Computed values

crystal	space group	case	theory	volume [Å³ per atom]	experiment
ordered GeTe0.5Se0.5	Pm, monoclinic	-	LDA	24	-
BaSr2Cd2O5	C2/m, monoclinic	-	PBEsol	16	-
CoNi5	P4/mmm, tetragonal	uniaxial [110] strain of -1.6%	PBEsol	10	-
HfSiO4	I41/amd	-	PET-OMAD-S (machine-learned potential)	11	volume = 10.73 Å³/atom (diffraction)
ordered Cd0.375Hg0.25Zn0.375S	P3m1, trigonal	biaxially strained by -3% in the (0001) plane	HSE06	23	-
Ge3S2Se	Immm, orthorhombic	-	PBEsol	20	-
α-SnS	Pnma, orthorhombic	-	PET-OMat-S (machine-learned potential)	26	volume = 24.19 Å³/atom (diffraction)
Co2Zn2Ge	P-3m1, trigonal	-	PET-OMat-S (machine-learned potential)	14	-
Zr4Ta4AgAu3	I4mm	-	r2SCAN	19	-
MgBeZn2Se4	R3m, rhombohedral	-	PET-OMAD-S (machine-learned potential)	22	-
HfNb2VN4	P3m1, trigonal	-	HSE12+SOC	10	-
RuNiAg2	Fm-3m	-	PBEsol	15	-
CuAg4In3	P-6m2, hexagonal	-	PET-OMat-S (machine-learned potential)	20	-
Zr2AuAl3	R-3m, rhombohedral	-	HISS	18	-
BaNiSn3	I4mm	-2% biaxial strain in the (001) plane	PET-OMAD-S (machine-learned potential)	24	-
HgZnCd2SSe3	Cm	-	r2SCAN	26	-
La2ZnPtO6	R-3, rhombohedral	-	MACE-MPA-0 (machine-learned potential)	13	-
InAl5P3Bi3	P3m1	-	vdW-DF-cx	27	-
Rb2NaInCl4	P2/m	-	PET-OMat-S (machine-learned potential)	33	-
ordered Sn0.25Si0.25Ge0.5	Pmm2, orthorhombic	pressure: 1.5 GPa	LDA	24	-
NaCd2GaO4	I-42m, tetragonal	-	vdW-DF3-opt2	15	-
GeF4	I-43m	-	PBEsol+D3(BJ)	15	volume = 16.50 Å³/atom (diffraction)
chalcopyrite Ga0.5Al0.5P	-	-	MS2	21	-
BaMgZnAl	F-43m, cubic	pressure: 1.5 GPa	r2SCAN+D4	25	-
MgHfIrGa	F-43m, cubic	-	PBEsol+D3(BJ)-ATM	16	-
ordered Ta0.5Nb0.5S1.75Se0.25	P3m1, trigonal	-	rev-vdW-DF2	20	-
Ba2MgS2Br2	I4/mmm	+2% biaxial strain in the (100) plane	PBEsol	29	-
Mg3ZnO4	Pm	-	PBEsol	12	-
Ag2InBS4	I-4, tetragonal	-	rMS-RPBEl	21	-
RhPtZnSn	Pmmm	-	r2SCAN	16	-
CuAlS2	P-4m2, tetragonal	pressure: 3 GPa	PBEsol	18	CuAlS2 (I-42d) at ambient pressure: volume = 18.38 Å³/atom (diffraction)
ordered Hf0.5Zr0.5MnFeP2	C222, orthorhombic	-	r2SCAN	13	-